DFT results

When Sc substituting for Al (Sc_Al) in high-temperature hexagonal barium aluminum oxide (substituted fraction x = 1/12) is calculated with DFT-r2SCAN, the substitution energy is -0.02 eV.
When the (010) Rb₂ZrCl₄Br₂ surface (C2/m) (7.2 Å thin film) is calculated with HSEsol, the theoretical smallest direct gap is 4.575 eV. Experiment gives bulk Rb2ZrCl4Br2 (alloy, Fm-3m) an optical gap of 3.78 eV (optical band gap).
When the (010) ordered Cd₀.₂₅Zn₀.₇₅S₀.₇₅Se₀.₂₅ surface (Cm) (7.8 Å thin film) is calculated with DFT-HSE06, the theoretical band gap is 3.32 eV.
We ran WC on Ag substituting for Mg (Ag_Mg) (next to 2 Al, 2 In and 8 Mg) in ordered Mg₃In₀.₅Al₀.₅ (P4/mmm) (4.17% Ag doping) and found that its density of states within about 0.4 eV of the Fermi level is 0.398 states/eV per atom.
When the (001) surface of CsHg2GaSe4 (I222) (4.6 Å film) is calculated with HISS, the theoretical smallest direct gap is 3.558 eV.
When Ti₂RuNiGe₂ (Pmn2₁) is calculated with DFT-PBEsol, the elastic Debye temperature is 423.6 K.
We ran SevenNet-l3i5 (machine-learned potential) on ordered HfTa₀.₅Nb₀.₅Ge (Immm) and found that its bulk modulus is 149 GPa.
When BaSn2O3 (C2/c) is calculated with DFT-PBEsol (remark: doubtful), the mean electron effective mass is 0.63 m_e.
We ran DFT-r2SCAN on Co substituting for Mo (Co_Mo) in scheelite-type barium molybdate(VI) (substituted fraction x = 1/4) and found that its substitution energy is 8.09 eV.
When Ir substituting for Pt (Ir_Pt) (site 1 of 4) in V₂Pt₉Ag (P4/mmm) (substituted fraction x = 1/18) is calculated with DFT-PBEsol (remark: doubtful), the net spin moment of the cell is 1.424 μB.
When the (110) Ti₃Cu surface (P4/mmm) (6.1 Å thin film) is calculated with DFT-r2SCAN, the surface energy is 1.99 J/m2.
We ran rVV10 on a neutral vacancy on the Se sublattice (V_Se) (site 1 of 4) in ordered Sn₀.₃₇₅Ge₀.₆₂₅Se₀.₆₂₅Te₀.₃₇₅ (Cm) (cell size N_atoms = 32) and found that its theoretical widest gap near the Fermi level is 0.346 eV and its theoretical gap between filled and empty levels is 0.346 eV.
When Cd substituting for Ga (Cd_Ga) (5-fold site) in PuGa₆ (P4/nbm) (substituted fraction x = 1/24) is calculated with DFT (LDA) (remark: not the ground state), the density of states within about 0.4 eV of the Fermi level is 1.220 states/eV per atom, the spin polarisation near the Fermi level is 72.17 % and the largest spin moment on one atom is 4.990 μB.
We ran DFT-PBEsol on Pb substituting for Al (Pb_Al) (site 4 of 4) in MnAl₅ (P2₁/m) (substituted fraction x = 1/30) and found that its density of states within about 0.4 eV of the Fermi level is 0.516 states/eV per atom.
When the (112̄0) Ga₂Al₂NP₃ surface (P3m1) (9.2 Å thin film) is calculated with HSE12, the theoretical band gap is 2.62 eV.
We ran PET-OMat-S (machine-learned potential) on Sn substituting for Cu (Sn_Cu) in stannite copper cadmium germanium selenide (substituted fraction x = 1/8) and found that its substitution energy is 1.12 eV.